Task: estimate the PBE0 result for Al₆PAs₅ (P3m1).
Answer: calculated band gap 2.76 eV

Q: What does GFN1-xTB (tight binding) give for WSSe (P-3m1) (remark: doubtful: it relaxed to a cell whose proportions differ from the given one's by over 8%)?
A: The calculated band gap is 1.39 eV.
Experimentally, WSSe (P3m1) has an optical gap of 1.89 eV (film, 1 layer, 4 K, reflectance contrast and photoluminescence).

Q: What does hybrid DFT (HSE06) give for HfZrO4 (P-4m2)?
A: The calculated band gap is 5.90 eV.

Q: What does WC give for B₄NPAs₂ (P-42m)?
A: The calculated band gap is 0.27 eV.

Q: What does DFT-PBE give for SnGe2Se3 (C2/m) (at 1.5 GPa)?
A: The calculated band gap is 0.00 eV.

Q: What does MS2 give for a sheet of titanium selenide (TiSe₂) (on the lattice of TiS2)?
A: The calculated band gap is 0.20 eV.

Q: What does r2SCAN+D3(BJ) give for intermetallic Au₄CuIn₂Sn (Pmm2) (at 16 GPa)?
A: The calculated band gap is 0.00 eV.

Q: What does LDA (VWN) give for indium gallium selenide (In₃GaSe₄) (P3m1) (remark: doubtful: the gap is so narrow that the bands may be crossed or inverted)?
A: The calculated band gap is 0.13 eV.

Task: estimate the rVV10 result for indium copper selenide (InCuSe) (Pma2).
Answer: calculated band gap 0.00 eV

Task: estimate the r2SCAN+D4 result for CuTe₂Br (P2₁/c).
Answer: calculated band gap 0.77 eV
In the lab, CuTe2Br (P21/c) shows an optical gap of 1.2 eV (single crystal, 298 K, spectral reflectance).

Q: What does hybrid DFT (HSE06) give for scandium tantalum oxide (Sc₃TaO₇) (C222₁)?
A: The calculated band gap is 4.97 eV.

Q: What does RPBE give for SrRh2 (Fd-3m)?
A: The calculated band gap is 0.00 eV.
As measured, SrRh2 (Fd-3m) has a band gap of 0 eV (C15, a metal, no gap).

Task: estimate the PBE+rVV10L result for 1T-HfSe₂ (+2% biaxial strain in the (0001) plane).
Answer: calculated band gap 0.56 eV
Experiment gives unstrained HfSe2 (P-3m1) a band gap of 1.1 eV.

Task: estimate the HSE06@PBE result for MgSiAs2 (Pna21).
Answer: calculated band gap 2.06 eV
As measured, MgSiAs2 (I-42d) has a band gap of 1.83 eV.

Task: estimate the GW (G0W0@PBE) result for yttrium scandium tantalum oxide (YScTa₂O₈) (P2) (+0.5% biaxial strain in the (001) plane).
Answer: calculated band gap 5.91 eV

Task: estimate the revPBE result for KCaHfNbO6 (F-43m).
Answer: calculated band gap 2.57 eV

Q: What does PBE0@PBE give for strontium lead hafnium oxide (Sr₂PbHf₃O₉) (P4/mmm)?
A: The calculated band gap is 5.20 eV.

Q: What does HSE06@PBE give for magnesium cadmium zinc oxide (MgCd₂ZnO₄) (Pm) (+3% uniaxial strain along [001], other dimensions held)?
A: The calculated band gap is 1.93 eV.

Task: estimate the HSEsol result for LaCuNCl (R3m).
Answer: calculated band gap 3.22 eV

Task: estimate the hybrid DFT (HSE06) result for sphalerite (ZnS) (-3.6% biaxial strain in the (001) plane).
Answer: calculated band gap 3.49 eV
Experimentally, unstrained ZnS (zincblende, F-43m) has a band gap of 3.85 eV (19 K, measured value quoted from literature).

Q: What does DFT-PBE give for chalcopyrite CuAlSe2 (I-42d)?
A: The calculated band gap is 0.84 eV.
In the lab, it shows a band gap of 2.6 eV.

Task: estimate the GW (G0W0@PBE) result for wurtzite AlN (P6₃mc).
Answer: calculated band gap 5.58 eV
When it is measured, the band gap is 6.23 eV (wurtzite, direct).

Q: What does DFT (LDA) give for barium titanium niobium oxide (Ba₂TiNbO₆) (P4/mmm) (+2% biaxial strain in the (001) plane)?
A: The calculated band gap is 0.00 eV.

Q: What does HSE03 give for rocksalt SrTe (Fm-3m)?
A: The calculated band gap is 2.21 eV.
In experiments on it, the smallest direct gap is 3.6 eV (optical spectroscopy).